In experiments on AgMg (Pm-3m), the C11 is 85 GPa and the C12 is 59.3 GPa (beta', single crystal, 77 K). We ran r²SCAN+D3 on CsCl-type AgMg and found that its isotropic shear modulus is 35.0 GPa, its isotropic Young's modulus is 91.1 GPa, its isotropic Poisson's ratio is 0.301, its second-order elastic constant C11 is 97.0 GPa, its second-order elastic constant C12 is 65.9 GPa and its second-order elastic constant C13 is 65.9 GPa.

When NiZr2 (I4/mcm) is measured, the formation enthalpy is -93.5 kJ/mol, or -0.323 eV per atom (by direct synthesis calorimetry). When C16 NiZr2 (space group I4/mcm) is calculated with revPBE+D3, the formation energy is -0.35 eV atom⁻¹.

In the lab, NaH3Se2O6 (P21/c) shows an optical gap of 4.9 eV (single crystal, 298 K, approximate value, optical absorption edge). We ran CAM-B3LYP on sodium trihydrogen selenite (space group P21/c) (r2SCAN-optimized structure) and found that its computed electronic band gap is 8.97 eV.

Measurements on La3Se4 (I-43d) find a volume of 26.45 Å³/atom (diffraction). We ran PBE+D3 on Th3P4-type La3Se4 and found that its average volume per atom is 25.8 Å^3/atom.

Measurements on BaH2 (Pnma) find a formation enthalpy of -171.2 kJ/mol (298 K). We ran DFT (PBE) on cotunnite-type barium dihydride and found that its formation energy is -0.51 eV atom⁻¹.

When corundum-type Ta2Mg4O9 (space group P-3c1) is calculated with r²SCAN+D3, the ion-clamped dielectric constant is 3.59.

Experimentally, HgIn2Se4 (I-4) has a band gap of 1.58 eV (experimental column of Table 2). When HgIn2Se4 (space group I-4) (on the r2SCAN+rVV10 structure) is calculated with DD-RSH-CAM with spin-orbit coupling, the computed electronic band gap is 1.61 eV.

Experimentally, MnGeO3 (Pbca) has a volume of 12.20 Å³/atom (diffraction). When orthopyroxene-type manganese metagermanate is calculated with hybrid DFT (HSE06), the average volume per atom is 12.4 Å^3/atom.

Experiment gives Cu3SbSe4 (I-42m) a volume of 22.59 Å³/atom (diffraction). We ran optB88-vdW on famatinite-type Cu3SbSe4 and found that its average volume per atom is 23.4 Å^3/atom.

Experimentally, EuSe2 (I4/mcm) has a = 6.396, c = 7.859 Å (tetragonal, single crystal, 273 K, single-crystal X-ray diffraction). When europium diselenide (space group I4/mcm) is calculated with DFT (PBEsol), the a-axis lattice constant is 6.244 angstrom and the c-axis lattice parameter is 7.519 angstrom.

Experiment gives Mn2Ta (P63/mmc) a = 4.87, c = 7.95 Å (C14). When Mn2Ta Laves phase is calculated with vdW-DF-cx, the a-axis lattice constant is 4.754 angstrom and the c-axis lattice parameter is 7.827 angstrom.

We ran DFT (LDA) on Ba3Er2P4S16 (space group Pbcn) and found that its formation energy is -1.24 eV atom⁻¹.

Experiment gives La2Ti2O7 (P21) a volume of 12.65 Å³/atom (diffraction). We ran PBE+D3 on La2Ti2O7 (space group P21) and found that its average volume per atom is 12.7 Å^3/atom.

In the lab, NdFeO3 (Pnma) shows a volume of 11.82 Å³/atom (293 K, diffraction). We ran BLYP on orthorhombic neodymium ferrite and found that its average volume per atom is 12.6 Å^3/atom.

When Cs3As (space group P63cm) is calculated with BLYP, the computed electronic band gap is 0.00 eV.

When the lanthanum lutetium selenide La3LuSe6 (space group Pnnm) is calculated with r²SCAN0, the formation energy is -2.47 eV atom⁻¹.

In experiments on YbS (Fm-3m), a = 5.691 Å. We ran BEEF-vdW on rock-salt ytterbium(II) sulfide and found that its a-axis lattice constant is 5.668 angstrom.

In the lab, TlI (Pm-3m) shows a zone-centre TO phonon of 52 cm⁻¹ (CsCl type). When CsCl-type thallous iodide (space group Pm-3m) is calculated with MS2 (remark: without LO-TO splitting), the highest-frequency Γ mode without LO–TO splitting is 29 1/cm.

Measurements on PbF2 (Fm-3m) find a refractive index of 1.731 (β, high-frequency electronic limit, n infinity). When lead difluoride (space group Fm-3m) (geometry from r2SCAN plus rVV10 nonlocal correlation) is calculated with DFT (r2SCAN) (remark: of the electrons alone, at long wavelengths), the refr. index is 1.79 and the birefringence Δn is 0.000.

When EuO (Fm-3m) is measured, the bulk modulus is 118 GPa (high-pressure compression). We ran hybrid DFT (HSE06) on EuO (space group Fm-3m) and found that its bulk elastic modulus is 93 GPa.

We ran vdW-DF2 on cubic silicon hexaboride and found that its second-order elastic constant C33 is 378 GPa, its second-order elastic constant C44 is 2.1 GPa and its second-order elastic constant C66 is 2.1 GPa.

Measurements on Co2SiO4 (Pnma) find a formation enthalpy of -353 kcal/mol (single crystal, 298 K). We ran DFT (r2SCAN) on α-dicobalt silicate and found that its formation energy is -1.93 eV atom⁻¹.

Experimentally, Cs3Sb2I9 (P-3m1) has a volume of 45.73 Å³/atom (diffraction). We ran DFT (r2SCAN) on caesium antimony iodide (space group P-3m1) and found that its average volume per atom is 47.5 Å^3/atom.

We ran DFT (LDA) on GdRh2 (space group Fd-3m) and found that its average volume per atom is 16.8 Å^3/atom.

We ran B3LYP on the cesium copper niobium selenide Cs2CuNbSe4 (space group Fddd) (geometry from r2SCAN plus rVV10 nonlocal correlation) and found that its computed electronic band gap is 2.94 eV.

We ran vdW-DF2 on tetragonal Na3PS4 (space group P-421c) and found that its formation energy is -1.00 eV atom⁻¹.

As measured, AlN (F-43m) has a highest zone-centre phonon of 646 cm⁻¹ (film, infrared spectroscopic ellipsometry). We ran optB86b-vdW on wurtzite aluminium nitride (space group P63mc) (remark: without LO-TO splitting) and found that its highest-frequency Γ mode without LO–TO splitting is 715 1/cm.

We ran HISS on Cd4P2I3 (space group Pbca) (geometry from r2SCAN plus rVV10 nonlocal correlation) and found that its computed smallest valence-to-conduction band separation at the same k-point is 2.76 eV.

We ran PBE+U on gadolinium ferrite (space group Pnma) and found that its highest vibrational frequency at Γ including longitudinal-transverse optical splitting is 596 1/cm.

In the lab, BaSn5 (P6/mmm) shows a = 5.368, c = 7.097 Å (hexagonal, AlB2-derived variant, 300 K, powder x-ray diffraction with Si internal standard). When intermetallic BaSn5 (space group P6/mmm) is calculated with r²SCAN+D3, the a-axis lattice constant is 5.362 angstrom and the c-axis lattice parameter is 7.150 angstrom.

In the lab, Nb3Al (Pm-3n) shows a = 5.197 Å. We ran OFR2 on Cr3Si-type triniobium aluminide and found that its a-axis lattice constant is 5.167 angstrom.

Experimentally, CdCr2O4 (Fd-3m) has a = 8.6 Å (H1_1 (spinel type), diffraction). We ran rev-vdW-DF2 on spinel CdCr2O4 (space group Fd-3m) and found that its a-axis lattice constant is 8.617 angstrom.